Simulation summary

Crystal, Space group, System, Method, Remark, Result, lab value
Nb₂RuCu, "I4/mmm, tetragonal", -, r²SCAN, -, lowest q = 0 optical phonon frequency ν_opt (minus sign if imaginary) 150.9 1/cm, -
iron, "Fm3̄m, cubic", -, PBEsol, doubtful, a 3.403 angstrom; calculated density 9.416 g/cc; nearest-neighbor distance averaged over all atoms 2.406 angstrom; mean nearest-neighbour (NN) distance of iron for a coordination number of 12 2.406 angstrom, "Fe (Fm-3m): a = 3.577 Å (nanostructure); Fe (α (bcc), Im-3m): density 7.86 g/cm³"
CaZn₂Sb₂, "P3̄m1, trigonal", P = 1.5 GPa, LDA, -, N(E) within ~0.2 eV of E_F 0.047 states/eV per atom, -
wurtzite MgO, P63mc, -, PBEsol, -, bulk modulus B_0 114 GPa, "MgO (periclase, Fm-3m): bulk modulus 163 GPa (adiabatic)"
KYS2, R-3m, at 6 GPa, GW (G0W0@PBEsol), -, calculated lowest direct bandgap 4.119 eV, -
cubic diamond (carbon), -, P = 20 GPa, GW (G0W0@PBE), -, calculated band gap E_g 5.64 eV, "C (diamond, Fd-3m) at ambient pressure: band gap 5.33 eV"
zinc-blende gallium antimonide, -, "+3% uniaxial deformation along [001], cell otherwise fixed", PBEsol, -, nearest-neighbor distance averaged over all atoms 2.672 angstrom; smallest first-neighbour distance of gallium 2.672 angstrom; longest center-to-vertex distance in the Ga coordination polyhedron 2.672 angstrom, -
LaHg₂, "P6/mmm, hexagonal", -, PBEsol, -, bulk modulus B_0 62 GPa, -
TaNbC, "P3m1, trigonal", -, AM05, -, N(E) within ~0.2 eV of E_F 0.300 states/eV per atom; average Fermi velocity 3.456 10⁵ m/s, -
hcp yttrium, -, P = 2 GPa, PET-OMAD-S (machine-learned potential), -, volume 29.7 Å³/atom, Y (P63/mmc) at ambient pressure: volume 33.01 Å³/atom (diffraction)
Li₄Cl₃F, "Pm3̄m, cubic", -, LDA, -, directionally averaged hole effective mass (harmonic mean) 1.396 m0, -
LiIrAl₂, "Fm3̄m, cubic", -, LDA, without LO-TO splitting, highest-frequency Γ mode without LO–TO splitting 449 1/cm, -